Simulation summary

formula, space group, theory, remark, volume per atom [Å³/atom], measured
Sc2CoP, Amm2, vdW-DF3-opt2, -, 16, -
cubic Nb6TeS, Pm-3, vdW-DF3-opt2, -, 17, -
tetragonal WPtCu, P4/nmm, r²SCAN, -, 14, -
GaAl5P3Sb3, Pmm2, PET-MAD-S 1.6 (machine-learned potential), -, 25, -
monoclinic Ca4BiSb3O14, C2/m, SOGGA11, -, 14, -
BiSbS2I2, Pmn21, rev-vdW-DF2, -, 30, -
monoclinic Sn2TiS4Se2, C2/m, vdW-DF-C09, -, 23, -
Cu2CdPbTe4, Fmm2, GGA-PBEsol, -, 30, -
high-pressure orthorhombic FeP4, -, r2SCAN+rVV10, -, 14, volume = 14.13 Å³/atom (diffraction)
chalcopyrite CuAlTe2, -, r2SCAN+D3(BJ), -, 27, -
rhombohedral Hf6NO, R-3, GGA-PBEsol, -, 17, -
rhombohedral RbTlI2, R-3m, HSE, -, 48, -
YScGe2, Pmc21, r²SCAN, -, 21, -
γ-Ag2WO4, -, PET-OMat-S (machine-learned potential), -, 15, -
monoclinic CoBiS2, C2/m, HSE, -, 20, -
Sn2GeSiO8, Imm2, HSE, -, 10, -
KCaSbI6, P312, GGA-PBEsol, -, 44, -
trigonal HfTa3C2As2, P3m1, r²SCAN, -, 15, -
Co6BSn2, Fm-3m, mBEEF, doubtful, 12, -
orthorhombic CdHg3S2Te2, Amm2, GGA-PBEsol, -, 30, -
orthorhombic Pt5HgAl2, Cmmm, GGA-PBEsol, -, 15, -
tetragonal Nb2WSi2, P4/mbm, SevenNet-0 (machine-learned potential), -, 16, -
monoclinic Ag3La2GaO6, C2/m, r²SCAN, -, 17, -
perovskite Ti3AlC, -, GGA-PBEsol, -, 14, -